Computed values

Ti2NiPdCu2Al2 (space group P-4m2) was studied in r2SCAN, where its atomic volume equals 13.6 Å3/atom.

the Zr-Ag compound Zr2Ag (space group I4/mmm) was studied in r2SCAN, where its atomic volume equals 21.3 Å3/atom. Experiment gives Zr2Ag (I4/mmm) a volume of 21.08 Å³/atom (diffraction).

Within r2SCAN, the Ra-Hg compound RaHg5 (space group P6/mmm) is found to have an atomic volume of 29.8 Å3/atom.

Within r²SCAN+U, Ba2PaPuO6 (barium protactinium plutonium oxide) (space group P2_1/c) is found to have an atomic volume of 17.4 Å3/atom.

Within r2SCAN, La6In5Ge (lanthanum indium germanide) (space group Cmmm) is found to have an atomic volume of 29.9 Å3/atom.

K3ScCr2Se6 (space group C2/m) was studied in r2SCAN, where its atomic volume equals 24.4 Å3/atom.

Within r2SCAN, NiPtSb (nickel platinum antimonide) (space group P2_1/m) is found to have an atomic volume of 15.9 Å3/atom.

Cu2PtO5 (space group C2/c) was studied in r²SCAN+U, where its atomic volume equals 10.5 Å3/atom.

the Y-Au-Al compound YAu2Al (space group P6_3/mmc) was studied in r2SCAN, where its atomic volume equals 20.1 Å3/atom.

Y7Zn3 (space group Amm2) was studied in r2SCAN, where its atomic volume equals 26.7 Å3/atom.

the Ba-Sr-Ag compound Ba2SrAg (space group Cmcm) was studied in r2SCAN, where its atomic volume equals 47.8 Å3/atom.

Within r2SCAN, SnAs2Se4 (space group Cmcm) is found to have an atomic volume of 24.7 Å3/atom.

Rb3InO3 (rubidium indium oxide) (space group C2/m) was studied in r2SCAN, where its atomic volume equals 22.1 Å3/atom.

Within r2SCAN, LaZn (space group Pmma) is found to have an atomic volume of 26.0 Å3/atom. As measured, LaZn (Pm-3m) has a volume of 26.37 Å³/atom (diffraction).

Within r²SCAN+rVV10, C15H11N3O4S (space group P21) is found to have an atomic volume of 9.8 Å3/atom.

Within r2SCAN, the Mn-Rh-Ir compound MnRh2Ir (space group I-4m2) is found to have an atomic volume of 13.8 Å3/atom.